Task: estimate the MACE-MPA-0 (machine-learned potential) result for Cs2Hg2S5SeY2 (space group Amm2, No. 38).
Answer: E_form -1.3 eV per atom

Q: What does PBE+D3(BJ) give for Ti4N4Cl3Br (space group Fmm2)?
A: The E_form is -1.6 eV per atom.

Task: estimate the LDA result for ordered MoS0.75Te1.25 (space group Pm, No. 6) (remark: doubtful: it includes the strain energy of another functional's geometry).
Answer: E_form -0.4 eV per atom

Task: estimate the r2SCAN+SOC result for Pt2Si2Th (space group P4/nmm, No. 129) (remark: doubtful: it includes the strain energy of another functional's geometry).
Answer: E_form -1.2 eV per atom

Q: What does r2SCAN give for CoFe2Ni2 (space group Imm2, No. 44) (remark: doubtful: it includes the strain energy of another functional's geometry)?
A: The E_form is -0.1 eV per atom.

Q: What does SevenNet-0 (machine-learned potential) give for zinc-blende gallium mononitride (space group F-43m, No. 216)?
A: The E_form is -0.5 eV per atom.
As measured, GaN (P63mc) has a formation enthalpy of -130 kJ/mol, or -0.67 eV per atom (a quantity whose measured values have been debated).

Q: What does PBE give for orthorhombic zinc germanium dinitride?
A: The E_form is -0.2 eV per atom.

Task: estimate the MACE-MPA-0 (machine-learned potential) result for CsCl-type RuZr.
Answer: E_form -0.6 eV per atom
As measured, RuZr (Pm-3m) has a formation enthalpy of -150 kJ/mol (calorimetry).